DFT results

[MS2] CsCuZrS3 in Cmcm: lattice constant a = 3.771 Å, lattice constant b = 15.547 Å, lattice constant c = 9.791 Å [measured: a = 3.781 Å (single crystal, 293 K, single-crystal X-ray diffraction, on the paper's own axes)]
[rVV10] dolerophanite (copper(II) oxysulfate): lattice constant a = 9.421 Å, lattice constant b = 6.407 Å, lattice constant c = 7.691 Å, cell angle β = 122.01 degrees [measured: a = 9.355, b = 6.312, c = 7.628 Å (monoclinic dolerophanite, C2/m setting, x-ray diffraction, on the paper's own axes)]